DFT results

ordered NiGe<sub>0.5</sub>Si<sub>0.5</sub> (Pmc2<sub>1</sub>), -0.5% uniaxial deformation along [010] / DFT-PBE / atomic volume: 13.0 A^3/atom
ordered Ge<sub>0.1</sub>Si<sub>0.9</sub> (I-4m2), lattice fixed to that of SnSi<sub>9</sub> / DFT-PBEsol / mean distance to the closest neighbouring atom: 2.397 Å / mean distance d<sub>avg</sub> of the 4 nearest atoms from the Ge site: 2.425 Å
stannite Cu<sub>2</sub>HgGeS<sub>4</sub> (I-42m), +1.5% equibiaxial strain in (001) / DFT-r2SCAN / lattice strain Δd/d<sub>0</sub> of the (001) planes: -2.006 %
Eu<sub>3</sub>In<sub>2</sub>O<sub>5</sub>F<sub>2</sub> (I4/mmm), lattice fixed to that of Ba<sub>3</sub>In<sub>2</sub>O<sub>5</sub>F<sub>2</sub> / DFT-PBEsol / mean distance to the closest neighbouring atom: 2.298 Å / Eu-site bond distance averaged over the first neighbor shell: 2.879 Å
NaCl-type copper(I) chloride / MACE-MPA-0 (machine-learned potential) / second-order elastic constant C<sub>11</sub>: 49.08 GPa / second-order elastic constant C<sub>12</sub>: 56.48 GPa / second-order elastic constant C<sub>44</sub>: 11.45 GPa
TiSnTaS<sub>6</sub> (titanium tin tantalum sulfide), sheet / optB88-vdW (remark: doubtful) / vacuum work function: 5.97 eV
NiAgCu4Al2 (R3m) / DFT-PBE / ΔE<sub>f</sub>: -0.16 eV per atom
willemite-II silicon nitride / PW91 / atomic volume: 9.8 A^3/atom [experiment: Si3N4 (P63/m): volume 10.39 Å³/atom (150 K, diffraction)]